DFT results

Compound; Symmetry; Case; Method; Remark; Result; lab value
K2CaMgAs2; P-4m2; -; DFT (r2SCAN); -; me* 0.20 m_0; -
Cu8Ga; I4/mmm; -; DFT (PBEsol); without LO-TO splitting; top zone-centre optical mode 226 cm-1; -
ordered Sn0.4Si0.2Ge0.4; R3m; -; PET-OMat-S (machine-learned potential); -; formation energy 0.11 eV atom⁻¹; -
rock-salt niobium carbide; -; +2.25% uniaxial strain along [111]; DFT (PBEsol); -; "density of states N(E) averaged over approximately EF ± 0.2 eV 0.365 states/eV per atom; Fermi-surface average of vF 8.020 10⁵ m/s; E_strained − E_unstrained 7.229 meV per atom; longitudinal stress in uniaxial tension (+) or compression (−) 9.718 GPa"; -
Ti4HfC4; I4/m; -; MACE-MPA-0 (machine-learned potential); -; volume per atom 11.8 Å^3/atom; -
SnB2TiO6; R-3; -; MACE-MPA-0 (machine-learned potential); -; formation energy -2.49 eV atom⁻¹; -
beta-divanadium hydride; C2/m; -; DFT (PBEsol); -; bulk resistivity at room temperature 19.7 μΩ·cm; -
Ti2NbMg; P4/mmm; -; r2SCAN+D3(BJ)-ATM; -; volume per atom 18.3 Å^3/atom; -
CaInGeH; P3m1; -; hybrid DFT (HSE06); -; calculated band gap 0.91 eV; -
ordered CdS0.25Se0.25Te0.5; I-42m; -; Stillinger-Weber (force field); -; bulk elastic modulus 48 GPa; -
lanthanum oxide; Pbcn; -; optB86b-vdW; -; volume per atom 17.1 Å^3/atom; La2O3 (Ia-3): volume 18.62 Å³/atom (diffraction)
CsKPdO2; C2/m; on the lattice of KRbPdO2; hybrid DFT (HSE06); -; calculated band gap 3.06 eV; -
Li3Lu3Zn2Ag; P-62m; -; DFT (r2SCAN); -; volume per atom 20.3 Å^3/atom; -
ScTiO; P4/nmm; -; hybrid DFT (HSE06); without LO-TO splitting; top zone-centre optical mode 430 cm-1; -
ZnCo2Ga; Fm-3m; -; AM05; -; Fermi-surface average of vF 3.505 10⁵ m/s; -
SrPtWO6; P312; -; vdW-DF-C09; -; calculated band gap 1.77 eV; -
Zr4Ta4AgAu3; I4mm; -; DFT (PBEsol); -; density of states N(E) averaged over approximately EF ± 0.4 eV 0.811 states/eV per atom; -
GaAl3N3As; P3m1; -; hybrid DFT (HSE06); doubtful: it includes the strain energy of another functional's geometry; formation energy -0.92 eV atom⁻¹; -
BeCdSe2; I-42d; -; DFT (r2SCAN); -; harmonic mean of the directional hole effective masses 0.410 m_0; -
Zr2As; P-62m; on the lattice of Ti2As; hybrid DFT (HSE06); -; calculated band gap 0.00 eV; -
Mo6RuAl; Pm-3; -; OFR2; doubtful: the average over energy may be far from the value at the Fermi level itself, and can even change the other way; density of states N(E) averaged over approximately EF ± 0.2 eV 1.251 states/eV per atom; -
RuCoNiAl3; P3m1; -; DFT (PBEsol); -; "(ρλ)_ab 13.00 10⁻¹⁶ Ω m²; ρ0λ along c 14.34 10⁻¹⁶ Ω m²; Poisson's ratio (Voigt–Reuss–Hill average) 0.282; longitudinal acoustic velocity (polycrystalline average) 6.899 km s⁻¹; aggregate shear-wave velocity VS 3.804 km s⁻¹; elastic-constant Debye temperature TD 550.0 K"; -
ZrSi3C4; Amm2; -; GFN1-xTB (tight binding); without LO-TO splitting; top zone-centre optical mode 745 cm-1; -
Ca6S5Se; C2/m; -2% uniaxial strain along [100]; DFT (r2SCAN); -; "lowest q = 0 optical phonon frequency ν_opt (minus sign if imaginary) 129.2 cm-1; ε∞ (isotropic average) 4.697; zero-frequency electronic refractive index (directional average) 2.167"; -
Pt3Se2; R32; -; HSE03; -; density of states N(E) averaged over approximately EF ± 0.2 eV 0.358 states/eV per atom; -
HfTiOS; R3m; -; DFT (PBEsol); -; elastic-constant Debye temperature TD 468.4 K; -
AgHg2ScSe4; I-42m; on the lattice of AgHg2AlSe4; SOGGA; without LO-TO splitting; top zone-centre optical mode 289 cm-1; -
GaAlB3N5; R3m; at 5 GPa; PET-MAD-S 1.6 (machine-learned potential); -; "directionally averaged lattice thermal conductivity κL at 300 K 63.38 W/(m·K); phonon thermal conductivity κph in the plane normal to c at 300 K 80.98 W/(m·K); mean κ_lat of the monoisotopic crystal at T = 300 K 68.03 W/(m·K)"; -
TiTa2AlC2; P63/mmc; -; DFT (r2SCAN); -; formation energy -0.81 eV atom⁻¹; -
Nb2BP; P63/mmc; -; DFT (r2SCAN); -; bulk resistivity at room temperature 22.9 μΩ·cm; -
GdSnN; P4/nmm; -; DFT (r2SCAN); -; lowest q = 0 optical phonon frequency ν_opt (minus sign if imaginary) 27.52 cm-1; -
SrPt2GeAl; I-4m2; -; HSE03; -; bulk elastic modulus 96 GPa; -